First-principles data

compound & symmetry & system & theory & remark & magnetic moment [μB per atom] & measured \\
\hline
TiN & P$\bar{6}$m2 & - & DFT-PBEsol & - & 0.22 & - \\
LiGd2ZnIn2 & P-6m2 & - & DFT-PBE & - & 2.52 & - \\
Cu$_4$Mn$_4$PAs$_3$ & Amm2 & - & DFT-PBEsol & not the ground state; doubtful & 0.92 & - \\
FeSi & Fm$\bar{3}$m & - & DFT-HSE06 & not the ground state & 1.37 & FeSi (phase not stated): saturation moment per atom 0.1 μB (5 K, disordered alloy, per Fe atom, magnetisation measurements) \\
PbVO$_2$S & P4/mmm & at 9 GPa & DFT-PBE & - & 0.19 & - \\
PdFe & Pm$\bar{3}$m & at the lattice parameters of CoFe & DFT (LDA) & - & 1.34 & unstrained PdFe (alloy, Fm-3m): saturation moment per atom 1.685 μB (magnetic induction) \\
Cs2EuAs5 & Cmc21 & - & PBE+U & - & 0.00 & - \\
CaV$_2$O$_6$ & Fm$\bar{3}$m & at the lattice parameters of CaTa$_2$O$_6$ & DFT-PBE & - & 0.00 & - \\